Computed values

- CrI3, sheet: PBE valence band maximum below the vacuum level 5.79 eV
- CaMn2O4 in C2/c: PBE (remark: doubtful) electron band mass 1.91 m_e
- Mg2Zn4SSe5 in P3m1, +1.6% biaxial strain in the (0001) plane: LDA volume per atom 23.4 Å³/atom
- ordered Hf0.5Ti0.5Se2 in Cmmm, no. 65: PBEsol lattice parameter a 8.802 Å, cell length b 8.891 Å, c lattice constant 3.620 Å, ρ_calc 6.357 g/cc, nearest-neighbor distance averaged over all atoms 2.538 Å
- PVO4 in Cmmm, -1.2% biaxial strain in the (001) plane: r²SCAN magnetic moment 0.00 μ_B/atom
- ordered Ga0.5Al0.5N in P3m1, no. 156, uniaxial strain ε = +3.6% along [1-100]: GLLB-SC computed band gap 3.87 eV
- Sc2V in P-6m2: PW91 ΔEf 0.22 eV per atom
- Co4Cu3 intermetallic in P3m1, no. 156: MEAM (force field) volume per atom 11.4 Å³/atom
- YMnCo intermetallic in Imma, no. 74, +1% equibiaxial strain in (001): MACE-MPA-0 (machine-learned potential) volume per atom 16.5 Å³/atom
- VNb2CN2 in C2/m, no. 12, at a pressure of 8 GPa: PBE lattice parameter a 16.04 Å, cell length b 3.026 Å, c lattice constant 5.260 Å, ρ_calc 7.624 g/cc, nearest-neighbor distance averaged over all atoms 2.115 Å, average of the 6 shortest interatomic distances from the V site 2.111 Å
- calcite-type VBO3 in R-3c, +1% biaxial strain in the (0001) plane, other dimensions held: PBE nearest-neighbor distance averaged over all atoms 1.525 Å, shortest bond length from B to its first coordination sphere 1.392 Å, maximum first-shell bond length around boron 1.392 Å
- TaSiC2 in Pmm2, no. 25: PBE density of states N(E) averaged over approximately EF ± 0.2 eV 0.355 states/eV per atom, average Fermi velocity 3.796 10⁵ m/s
- lead titanium bromide PbTiBr6, nanosheet: HSE06 valence band maximum below the vacuum level 7.16 eV
- PtMoSe3Te in P3m1, no. 156: r²SCAN (remark: doubtful: it includes the strain energy of another functional's geometry) ΔEf -0.20 eV per atom
- manganese vanadium oxide MnVO4 in Pmn21, no. 31: PBE magnetic moment 0.67 μ_B/atom
- gallium vanadium oxide GaVO4 in Cmmm, no. 65: CHGNet 0.3.0 (machine-learned potential) volume per atom 10.3 Å³/atom
- ordered Sn0.25Si0.75 in P-4m2, no. 115, uniaxial strain ε = +1.5% along [110]: revPBE volume per atom 24.4 Å³/atom
- ordered LaGa0.5In0.5O3 in R-3, no. 148: MACE-MPA-0 (machine-learned potential) ΔEf -2.73 eV per atom
- ordered Bi2Se0.5Te2.5, nanosheet: PBEsol+D3 computed band gap 0.93 eV
- cubic LaAlO3, uniaxial strain ε = -4.5% along [111]: GW (G0W0@PBE) computed minimum direct energy gap 4.464 eV; vs lab value: unstrained LaAlO3 (rhombohedral perovskite, R-3c): band gap = 5.5 eV (single crystal, 300 K, VUV optical absorption)
- RbSrLaTeO6 in F-43m: HSE06@PBE computed band gap 4.92 eV
- GeHf5N8 in I-4, no. 82: PBE volume per atom 14.7 Å³/atom
- α-Ag3VO4, +3% equibiaxial strain in (001): r²SCAN volume per atom 14.9 Å³/atom; vs lab value: unstrained Ag3VO4 (C2/c): volume = 14.58 Å³/atom (100 K, diffraction)
- barium strontium hafnium oxide BaSr2Hf3O9 in P-3m1, no. 164: HSE06 computed band gap 5.24 eV